First-principles data

compound; space group; system; observed; method; remark; result
IrPt₃; I4/mmm; -; -; DFT-r2SCAN; -; formation energy from the elements 0.07 eV atom⁻¹
VP; P63/mmc; started as wurtzite; -; DFT-HSE06; -; theoretical energy band gap 0.00 eV
rhodium silicide; P2₁/c; -; -; DFT-HSE06; -; theoretical energy band gap 0.00 eV
CrB4; Immm; +1.6% uniaxial strain along [100]; -; DFT-PBEsol; -; theoretical energy band gap 0.00 eV
B₂Al₃N₃P₂; R3m; -; -; BLYP; -; D(E) averaged from about 0.2 eV below to about 0.2 eV above E_F 0.108 states/eV per atom
Ba₂Ag; I4/mmm; -; -; DFT-r2SCAN; without LO-TO splitting; ω_max(Γ) 87 1/cm
CrB-type niobium monoboride; -; strained +4.5% in shear between [001] and [010]; -; DFT-PBEsol; without LO-TO splitting; ω_max(Γ) 652 1/cm
wolframite-type MgWO4; P2/c; +3.38% shear strain between [100] and [010]; unstrained MgWO4 (P2/c): refractive index = 2.0478 (at 633 nm, middle principal value, prism coupler); DFT-PBEsol; -; "wavenumber of the lowest-lying optical phonon at the Brillouin zone centre (negative if imaginary) 98.17 1/cm; direction-averaged optical dielectric constant 4.407; directionally averaged long-wavelength refractive index 2.099"
CsRbHgF6; P3m1; -; -; PET-MAD-S 1.6 (machine-learned potential); -; wavenumber of the lowest-lying optical phonon at the Brillouin zone centre (negative if imaginary) 64.87 1/cm
ZrOHI; R3̄m; -; -; r2SCAN+D3(BJ); without LO-TO splitting; ω_max(Γ) 1250 1/cm
KGeSb; P6₃mc; -; -; DFT-PBEsol; -; "c33 44.10 GPa; c44 15.69 GPa; Poisson's ratio (Voigt–Reuss–Hill average) 0.243; longitudinal sound velocity v_l (polycrystalline) 3.552 km s⁻¹; aggregate shear-wave velocity V_S 2.069 km s⁻¹; θ_D^el 217.3 K"
AuCu3O2; P2; -; -; MACE-MPA-0 (machine-learned potential); without LO-TO splitting; ω_max(Γ) 571 1/cm
TiMoGe; I4/mmm; -; -; DFT-r2SCAN; -; "crystallographic density D_x 7.468 g/cm³; average nearest-neighbor distance ⟨d_NN⟩ 2.619 Å; a-axis lattice constant 3.738 Å; c 13.78 Å; mean Mo-site bond distance (CN = 8) 2.679 Å"
Ba₂SrHf₂O₇; I4/mmm; -; -; DFT-r2SCAN; -; theoretical energy band gap 4.17 eV
Ti3B4; Immm; -; -; PET-OMAD-S (machine-learned potential); -; formation energy from the elements -1.00 eV atom⁻¹
Mg₂ScPd₂; C2/m; -; -; DFT (LDA); -; formation energy from the elements -0.65 eV atom⁻¹
AgAl; P4/mmm; -; AgAl (R-3m): volume = 17.18 Å³/atom (diffraction); MS0; -; volume per atom 16.2 A^3/atom
Rh₂PdAl; P4/mmm; keeping the Rh₂CuAl lattice; -; DFT-PBEsol; -; wavenumber of the lowest-lying optical phonon at the Brillouin zone centre (negative if imaginary) 47.22 1/cm
CaPt₂B₂C; I4/mmm; keeping the SrPt₂B₂C lattice; -; r2SCAN+rVV10; -; D(E) averaged from about 0.2 eV below to about 0.2 eV above E_F 0.129 states/eV per atom
BiPS₂I₂; Pm; -; -; DFT-r2SCAN; -; "direction-averaged optical dielectric constant 9.168; directionally averaged long-wavelength refractive index 3.028"
WV2TaC4; R3m; -; -; HISS; -; D(E) averaged from about 0.2 eV below to about 0.2 eV above E_F 0.262 states/eV per atom
MnAuF₆; R3̄; -; -; DFT-r2SCAN; -; volume per atom 13.0 A^3/atom
Lu₃As₂S; P3̄m1; -; -; MACE-MPA-0 (machine-learned potential); -; "Voigt–Reuss–Hill shear modulus 56.01 GPa; VRH Young's modulus 137.9 GPa; c11 157.5 GPa; c12 43.89 GPa; c13 56.93 GPa; c33 140.0 GPa"
Cs₂Li₄Br₅Cl; I4̄2m; at 1 GPa; -; DFT-HSE06; -; volumetric change -4.829 %
ε-indium monoselenide; -; [0001] axis strained uniaxially by -1%; unstrained InSe (P-6m2): band gap = 1.31 eV (4 K, near-band-edge photoluminescence peak); HSE06+D3; -; theoretical direct band gap 1.131 eV
antiperovskite tetracobalt nitride; -; [111] axis strained uniaxially by +1%; unstrained Co4N (Pm-3m): a = 3.738 Å; DFT-r2SCAN; -; "a-axis lattice constant 3.706 Å; crystallographic density D_x 8.149 g/cm³; average nearest-neighbor distance ⟨d_NN⟩ 2.004 Å; shortest Co–X distance (X in the first shell) 1.853 Å; longest center-to-vertex distance in the Co coordination polyhedron 2.633 Å; mean lateral strain ε_lat -0.432 %"
TaNb₂Cr₂Mo; Cmmm; -2.4% (010) biaxial strain; -; DFT-r2SCAN; -; wavenumber of the lowest-lying optical phonon at the Brillouin zone centre (negative if imaginary) 78.79 1/cm
manganese gallate; P3̄m1; -; -; vdW-DF2; not the ground state; magnetic moment per atom 0.68 μB/atom
Sn₃Cd₂HgTe₆; P3m1; -; -; DFT (LDA); doubtful: it includes the strain energy of another functional's geometry; formation energy from the elements -0.07 eV atom⁻¹
NaMoCl₆; R3̄; [0001] axis strained uniaxially by +2%; -; DFT-r2SCAN; -; wavenumber of the lowest-lying optical phonon at the Brillouin zone centre (negative if imaginary) -375.8 1/cm
Hf3ZrGeSi; C2; -; -; DFT-HSE06; -; theoretical energy band gap 0.00 eV
Hf₂TaWC₄; I4/mmm; -; -; DFT-r2SCAN; -; D(E) averaged from about 0.2 eV below to about 0.2 eV above E_F 0.265 states/eV per atom